DFT results

Formula	Space group	Method	Volume [Å³ per atom]	observed
CaMg2	P63/mmc	DFT (PBE)	28	volume = 28.74 Å³/atom (293 K, diffraction)
Li2Pt3B	P4332	hybrid DFT (HSE06)	13	volume = 12.84 Å³/atom (diffraction)
CaMn2O4	Pbcm	rVV10	11	volume = 10.89 Å³/atom (293 K, diffraction)
orthorhombic calcium silicon nitride	-	revTPSS	12	volume = 12.11 Å³/atom (150 K, diffraction)
orthorhombic lanthanum gallium oxide	Pnma	revPBE+D3	12	volume = 11.74 Å³/atom (diffraction)
rhombohedral cesium trichlorogermanate	R3m	DFT (PBEsol)	30	-
rhombohedral antimony(III) iodide	R-3	r²SCAN+D3	42	volume = 42.20 Å³/atom (diffraction)
rock-salt CaSe	Fm-3m	revPBE	27	-